Computed values

orthorhombic CaS3 in Aea2, No. 41 by PBEsol -> conduction-band effective mass 0.62 m_e
rhombohedral Cl6CsInRb2 in R3, No. 146 by B3PW91 -> theoretical Eg (direct) 5.578 eV
tetragonal Cu2InMg3 in P4/mmm, No. 123 by HSE12 -> N(E) within ~0.2 eV of EF 0.259 states/eV per atom
orthorhombic ordered KBr0.25Cl0.75 in Imm2, No. 44 by HSE06 -> theoretical energy band gap 5.69 eV
Ca3Sb2S4Te2 in R-3m by HSE06 (remark: doubtful: it includes the strain energy of another functional's geometry) -> formation enthalpy -1.32 eV atom⁻¹
L12 AlPt3, -2.4% biaxial strain in the (001) plane by PET-OMAD-S (machine-learned potential) -> lowest optical phonon frequency at Γ (imaginary shown as negative) 105.3 cm^-1
low quartz (O2Si), -1% biaxial strain in the (0001) plane by HSE06 -> theoretical Eg (direct) 8.159 eV; vs observed: unstrained O2Si (P42/mnm): optical gap = 8.75 eV (single crystal, 290 K, optical absorption threshold)
orthorhombic BeCdSSe in Pmn2_1, No. 31, +2.4% biaxial strain in the (001) plane by PBEsol (remark: without LO-TO splitting) -> highest phonon wavenumber at q = 0 (without LO–TO splitting) 541 cm^-1